Computed values

formula; symmetry; case; theory; remark; result; measured
WMoSe3Te; -; freestanding sheet; HSE06@PBE; doubtful; CBM depth below vacuum 3.60 eV; -
Sb2Se2Te; -; freestanding sheet, +1.5% uniaxial strain in its plane, at right angles to a shortest lattice vector; r2SCAN+D4; -; ionization potential 5.66 eV; -
zirconium titanate (ZrTiO4); I-4m2, tetragonal; -; GW (G0W0 from PBEsol); -; calculated minimum vertical band gap 4.233 eV; ZrTiO4 (alloy, Pbcn): band gap 3.65 eV (diffuse reflectance at room temperature)
Ti2Ta2NbVC6; Amm2, orthorhombic; -; DFT (r2SCAN); -; distance from Ta to its farthest first-shell neighbor 2.237 angstrom; -